Within HSE06+D3, GeSi2Te5 (space group P21/c, monoclinic) is found to have a calculated least direct gap of 1.40 eV and a density of 5.33 g/cm³. Nb3As4 (space group Cm, monoclinic) was studied in r²SCAN+rVV10, where its net magnetic moment equals 0.00 μB/atom. Within r²SCAN+U, Y3GaO6 (space group Pm, monoclinic) (nonmagnetic calculation) is found to have a calculated band gap of 3.48 eV. In experiments on Y3GaO6 (Cmc21), the band gap is 5.49 eV (powder, UV-visible absorption). NaTcO(AsO4) (space group Pna21, orthorhombic) was studied in DFT (r2SCAN), where its formation energy equals -1.64 eV/atom. Ni2Be3B (space group P63/mmc, hexagonal) was studied in DFT (r2SCAN), where its volume equals 7.8 Å³/atom. Within DFT (r2SCAN), Mn2CoZn (space group P42/mnm) is found to have a shear modulus of 64 GPa and a Young's modulus of 159 GPa. Within DFT-PBEsol, the (112) surface of Nb2Fe (space group I4/mmm) is found to have a work function of 3.55 eV. Within r²SCAN+U, InAl2TiO6 (space group Pbcn) is found to have a density of 4.97 g/cm³ and an energy above competing phases of 84 meV/atom. Within DFT (r2SCAN), Zn2Al2O5 (space group P-4m2, tetragonal) is found to have a net magnetic moment of 0.00 μB/atom. ZrTiMn4 (space group P63mc, hexagonal) was studied in DFT-PBEsol, where its density equals 7.66 g/cm³, its energy above competing phases equals 14 meV/atom and its states at Fermi level equals 1.38 per eV per atom. Pd5Si2F2 (space group P21, monoclinic) was studied in DFT (r2SCAN), where its formation energy equals -1.26 eV/atom. Zr4CoPd4Pb4 (space group P-42m) was studied in DFT (r2SCAN) (remark: the magnetic order is undecided), where its largest atomic moment equals 1.29 μB, its magnetisation equals 0.05 T, its size of the spin polarisation at Fermi level equals 36 % and its lead of parallel spins over the best other order equals 0.0 meV per magnetic atom. Within DFT (r2SCAN), MnCoB (space group Pnma, orthorhombic) is found to have a gain of a spin spiral over the lowest collinear order of 0.0 meV per magnetic atom, a twist of the spin spiral of 0 ° per nm, an angle from collinear of the spiral's nearest spins that turn of 0.00 ° and a share of a twist's cost that competing couplings take away of 0.00 %. Within r²SCAN+U, Zn2FeScO5 (space group P63/mmc, hexagonal) is found to have a formation energy of -2.17 eV/atom. the (01-12) NaLi3S2 surface (space group P-3m1, trigonal) was studied in DFT (r2SCAN), where its surface energy equals 0.41 J/m2. Within hybrid DFT (HSE06), Zn3Mo2O9 (space group P21/m) is found to have a calculated band gap of 4.50 eV. SrZnTe2 (space group Pmn21, orthorhombic) (nonmagnetic calculation) was studied in DFT (r2SCAN), where its volume equals 33.2 Å³/atom. Within DFT (r2SCAN), CuZr2O5 (space group P212121) is found to have a formation energy of -2.88 eV/atom. Within hybrid DFT (HSE06), BeP2N4 (space group I-4) is found to have a calculated band gap of 4.39 eV. The (001) surface of Li15Mn4O(PO4)3P4 (space group P-42m) was studied in DFT (r2SCAN), where its ionization energy equals 2.95 eV. TiTa3N6 (space group Cmcm, orthorhombic) was studied in DFT (r2SCAN), where its formation energy equals -1.18 eV/atom. Within r²SCAN+rVV10, ZrV2S5 (space group P4/mmm) is found to have a density of 4.25 g/cm³, an energy above competing phases of 256 meV/atom, a cohesive energy of 5.11 eV/atom and a states at Fermi level of 0.44 per eV per atom. Within DFT (r2SCAN), ReRu2Ir5 (space group P4/mmm) is found to have a formation energy of -0.07 eV/atom. Within DFT-PBEsol, NbCoPd4 (space group Amm2, orthorhombic) is found to have a density of 11.22 g/cm³, an energy above competing phases of 105 meV/atom and a states at Fermi level of 0.71 per eV per atom. Within DFT (r2SCAN), SrCaMoO5 (space group P-1) is found to have a volume of 14.0 Å³/atom. BaPtTe2 (space group P4/mbm, tetragonal) was studied in DFT (r2SCAN), where its formation energy equals -1.19 eV/atom. Within r²SCAN+U, MnBO3 (space group C2/c, monoclinic) is found to have a formation energy of -2.34 eV/atom. Within DFT (r2SCAN), Fe3Ga (space group Pm-3n, cubic) is found to have a formation energy of -0.05 eV/atom. The (11-26) surface of LiSbF6 (space group R-3) was studied in DFT (r2SCAN), where its surface energy equals 0.23 J/m2. YPdPt4Al2 (space group I4/mmm) was studied in DFT (r2SCAN), where its net magnetic moment equals 0.00 μB/atom. Within GW (G0W0 from HSE06), K3Mg4Ga4(NO)F24·H2O (space group P1, triclinic) (start: HSE06) is found to have a calculated band gap of 7.42 eV. Within DFT (r2SCAN), La5Ni2As (space group I4/mcm, tetragonal) is found to have a density of 6.94 g/cm³, an energy above competing phases of 75 meV/atom, a cohesive energy of 4.52 eV/atom and a states at Fermi level of 0.99 per eV per atom.